Computed values

When hafnia [Pca2₁] is calculated with CHGNet 0.3.0 (machine-learned potential), the atomic volume is 11.3 Å^3/atom. As measured, HfO2 (P21/c) has a volume of 11.53 Å³/atom (diffraction).
We ran r²SCAN on C15 NaAu₂ and found that its atomic volume is 20.2 Å^3/atom. Experimentally, it has a volume of 20.16 Å³/atom (diffraction).
We ran r²SCAN on lithium oxide [Fm3̄m] (biaxial ε_∥ = -1%, (111) plane) (remark: without LO-TO splitting) and found that its highest Γ-point phonon frequency is 556 cm-1. Experimentally, unstrained Li2O (antifluorite, Fm-3m) has a highest zone-centre phonon of 520 cm⁻¹ (powder, Raman spectroscopy).
When lithium indium selenide [P4̄m2] is calculated with optB88-vdW, the m_e* is 0.15 m_0.
When chalcopyrite zinc germanium arsenide [I4̄2d] is calculated with HSE, the computed electronic band gap is 1.05 eV. When it is measured, the band gap is 1.15 eV.
We ran GGA-PBEsol on vacancy-ordered double perovskite K2TiCl6 [Fm-3m] and found that its formation energy per atom is -1.84 eV per atom. As measured, it has a formation enthalpy of -1747 kJ/mol.
When a sheet of GeCrTe3 is calculated with GGA-PBEsol, the a-axis lattice constant is 6.774 Å, the ⟨d_NN⟩ is 2.582 Å and the geometric thickness (center to center of the outermost atoms) is 3.402 Å.
We ran PET-OMat-S (machine-learned potential) on Pt2HfSi [P21/m] (remark: doubtful: it relaxed to a cell whose proportions differ from the given one's by over 8%) and found that its lowest zone-center optical phonon frequency (negative if imaginary) is 56.24 cm-1.
We ran GGA-PBE on Sn₂FeRe₅ [Amm2] (pressurized to 15 GPa) and found that its magnetic moment per atom is 0.24 μ_B/atom.
When Sn₂Cu₃Pd₃ [R3̄m] is calculated with PW91, the formation energy per atom is -0.22 eV per atom.
We ran r²SCAN on magnesium telluride [Fm3̄m] and found that its energy relative to zinc blende is 71.86 meV atom⁻¹.
When LiCuZr4Sb6 [I-42m] is calculated with revPBE, the density of states N(E) averaged over approximately E_F ± 0.4 eV is 0.551 states/eV per atom.
We ran RPBE on TaHf₆C₇ [C2/m] and found that its density of states N(E) averaged over approximately E_F ± 0.4 eV is 0.174 states/eV per atom.
We ran GGA-PBEsol on NbTaP₂ [Pmm2] (remark: without LO-TO splitting) and found that its highest Γ-point phonon frequency is 394 cm-1.
We ran vdW-DF-C09 on dinickel phosphide [Pnma] (remark: doubtful: it includes the strain energy of another functional's geometry) and found that its formation energy per atom is -0.50 eV per atom. Measurements on Ni2P (P-62m) find a formation enthalpy of -0.636 eV/atom (298 K).
When Ti3WIrCu5 [Amm2] (at 8 GPa) is calculated with GGA-PBEsol, the density of states N(E) averaged over approximately E_F ± 0.2 eV is 0.664 states/eV per atom.